Computed values

[vdW-DF-cx] inverse spinel nickel ferrite (Imma): site-resolved spin magnetic moment of Ni = 1.38 μ_B, site-resolved spin magnetic moment of Fe = 3.37 μ_B; vs observed: NiFe2O4 (Fd-3m): ordered moment = 4.73 μB (for Fe, octahedral site, neutron diffraction); NiFe2O4 (inverse spinel, Fd-3m): ordered moment = 2.22 μB (for Ni, neutron diffraction)
[AM05] Ni31Si12 (P321): site-resolved spin magnetic moment of Ni = 0.00 μ_B
[vdW-DF-cx] 1T-nickel ditelluride: site-resolved spin magnetic moment of Ni = 0.00 μ_B
[optB88-vdW] NiWO4 (P2/c): site-resolved spin magnetic moment of Ni = 1.48 μ_B; vs observed: ordered moment = 2.25 μB (single crystal, for Ni, single-crystal neutron diffraction)
[RPBE] L12 trinickel aluminide: site-resolved spin magnetic moment of Ni = 0.29 μ_B; vs observed: ordered moment = 0.075 μB (cubic Cu3Au type (L1_2), for Ni, magnetisation)
[r2SCAN+D4] hexagonal Ni5 Pr1 (P6/mmm) (remark: 4f moments left out): site-resolved spin magnetic moment of Ni = 0.49 μ_B
[optB88-vdW] orthorhombic NiSO4 (nickel sulfate) (Cmcm): site-resolved spin magnetic moment of Ni = 1.58 μ_B; vs observed: ordered moment = 2.1 μB (CrVO4 type, for Ni, neutron diffraction)
[PBE0] L21 Ni2MnIn: site-resolved spin magnetic moment of Ni = 0.96 μ_B, site-resolved spin magnetic moment of Mn = 4.19 μ_B; vs observed: ordered moment = 0.34 μB (for Ni, 15 K, XMCD), ordered moment = 3.7 μB (for Mn, 15 K, XMCD)